rev-vdW-DF2 gives a neutral Mo-on-Te antisite in WMoSe2Te2 (P-6m2) (24-atom cell) a theoretical widest band gap in the vicinity of the Fermi level of 0.205 eV and a theoretical energy gap between occupied and unoccupied states of 0.000 eV.
SevenNet-l3i5 (machine-learned potential) gives the V_Y⁰ defect in Y2TeO6 (R-3) (36-site supercell, all Δμ = 0 relative to the elemental phases) a ΔEf of 13.13 eV.
r2SCAN meta-GGA gives the (101) face of PtO (P4_2/mmc) (8.0 Å slab) a theoretical E_gap of 0.00 eV. Measurements on PtO (phase not stated) find a band gap of 1.3 eV (anodic passive film on the metal).
PW91 predicts that rock-salt ScN (Fm-3m) has an average volume per atom of 11.4 A^3/atom. As measured, ScN (Fm-3m) has a volume of 11.39 Å³/atom (diffraction).
DFT-LDA gives the Se_S defect in IrSbS (Pmn2_1) (substituted fraction x = 1/8) a substitution energy E_sub of 0.37 eV.
HSE06@PBE gives a sheet of HfZrO4 (C2/m) (2 layers) a theoretical direct gap Eg,dir of 6.425 eV.
vdW-DF-cx predicts that the V_O⁰ defect (site 2 of 2) in ScSi2TaO8 (I-4m2) (36-site supercell, all Δμ = 0 relative to the elemental phases) (remark: doubtful: it includes the strain energy of another functional's geometry) has a ΔEf of 5.49 eV.
DFT (PBEsol) gives L10 NiCu a mean magnitude of the group velocity on the Fermi surface of 3.037 10⁵ m/s.
r2SCAN meta-GGA predicts that vacancy-ordered double perovskite Rb2SnCl6 has an average volume per atom of 29.1 A^3/atom. In experiments on it, the volume is 28.94 Å³/atom (diffraction).
DFT (PBEsol) predicts that the O_N defect (next to 4 In and 2 Sc) in Sc2InN3 (I4/mmm) (substituted fraction x = 1/15) (remark: doubtful: it includes the strain energy of another functional's geometry) has a substitution energy E_sub of -2.48 eV.
rSCAN predicts that a 2D form of SrBiS2F has an ionisation energy of 5.34 eV.
DFT (PBE) predicts that the H_i⁰ defect in ScAl (R-3m) (biaxially strained by +4.5% in the (111) plane, supercell of 32 atoms, scandium-rich) (remark: doubtful: it includes the strain energy of another functional's geometry) has a ΔEf of 0.06 eV.
r2SCAN meta-GGA predicts that orthorhombic MgSiN2 (Pna21) has an average volume per atom of 10.6 A^3/atom.
PW91 gives the (001) face of Li2HOI (Pnma) (13.0 Å slab) (remark: doubtful: it includes the strain energy of another functional's geometry) a surface energy σ of 0.19 J/m2.
DFT (PBEsol) predicts that the O_N defect (site 1 of 3) in GaSc3N4 (Pmmm) (6.25% O doping) has a unit-cell parameter a of 3.123 Å, a cell parameter along the b axis of 4.452 Å, a cell length c of 6.200 Å, a mean dopant–neighbour distance over the 6 closest atoms of 2.256 Å and a ΔV/V (per-atom volumes) of -0.333 %.
r2SCAN meta-GGA predicts that the Cr_Nb⁰ defect in cubic Laves phase NbCr2 (Nb-rich case, periodic cell with 24 atoms) has a ΔEf of 0.79 eV.
DFT (PBE) gives the (100) surface of B19 MoIr (Pmma) (6.7 Å film) a vacuum work function of 4.90 eV.
SCAN gives the (110) surface of diamond-cubic Ge (Fd-3m) (6.0 Å film, hydrogen-capped) an ionisation energy of 4.77 eV.
DFT-LDA predicts that a 2D form of α-AgF2 (Pbca) (1 monolayer) has an energy of cleavage of 0.64 J/m2.
AM05 predicts that Bi2RuFeO6 (R3) (remark: not the ground state) has a density of electronic states g(E) within roughly 0.4 eV on either side of the Fermi level of 0.626 states/eV per atom, a spin polarization near the Fermi level of -29.86 % and a largest local spin magnetic moment μ_spin of 3.702 Bohr magnetons.
DFT (PBEsol) gives the F_N defect (next to 3 Ti and 3 Zr) in HfZrTiN3 (P3m1) (substituted fraction x = 1/12) a substitution energy E_sub of 0.23 eV.
PET-MAD-S 1.6+D3(BJ) (machine-learned potential) predicts that a 2D form of WSTe (P6_3mc) (number of layers: 4) has an energy of cleavage of 0.52 J/m2.
PBE+D3(BJ) gives the P_Te defect (next to 3 Ga) in InGaTe2 (P-6m2) (substituted fraction x = 1/16) a unit-cell parameter a of 4.178 Å, a cell length c of 16.68 Å, a mean dopant–neighbour distance over the 3 closest atoms of 2.398 Å and a ΔV/V (per-atom volumes) of -2.902 %.
DFT (PBE) gives InGaTe5 (I-4) (remark: doubtful) a conduction-band effective mass of 0.21 m_e.
PBE0@PBE gives Mg4GeSiO8 (P3m1) a theoretical widest band gap in the vicinity of the Fermi level of 6.586 eV and a theoretical energy gap between occupied and unoccupied states of 6.586 eV.
DFT-LDA gives Sn2S3Te (R-3m) a formation energy of -0.37 eV per atom.
r2SCAN meta-GGA gives the Si_P defect in Y2PF3 (Cmmm) (substituted fraction x = 1/4) a unit-cell parameter a of 7.971 Å, a cell parameter along the b axis of 8.613 Å, a cell length c of 4.260 Å, a mean dopant–neighbour distance over the 4 closest atoms of 2.853 Å and a ΔV/V (per-atom volumes) of 2.040 %.
DFT (PBE) gives the Mn_As⁰ defect (next to 6 Mn and 3 Pd) in MnPdAs (P31m) (periodic cell with 27 atoms) a density of electronic states g(E) within roughly 0.4 eV on either side of the Fermi level of 0.639 states/eV per atom, a spin polarization near the Fermi level of -15.94 %, a total spin magnetic moment of the cell of 35.89 Bohr magnetons and a largest local spin magnetic moment μ_spin of 3.775 Bohr magnetons.
r2SCAN meta-GGA gives the (0001) face of AuAg2 (P-3m1) (14.5 Å slab) (remark: doubtful: it includes the strain energy of another functional's geometry) a surface energy σ of 0.99 J/m2.
WC gives the (100) face of TiVO4 (P-42_1m) (6.8 Å slab) (remark: doubtful) a density of electronic states g(E) within roughly 0.2 eV on either side of the Fermi level of 0.282 states/eV per atom and a spin polarization near the Fermi level of 76.06 %.
r2SCAN meta-GGA gives SbAsO4 (P2_1/m) (remark: doubtful: it includes the strain energy of another functional's geometry) a formation energy of -1.40 eV per atom.
r2SCAN meta-GGA gives a (100)-oriented film of Y3Au2 (around 8 Å in thickness) a density of electronic states g(E) within roughly 0.2 eV on either side of the Fermi level of 1.127 states/eV per atom.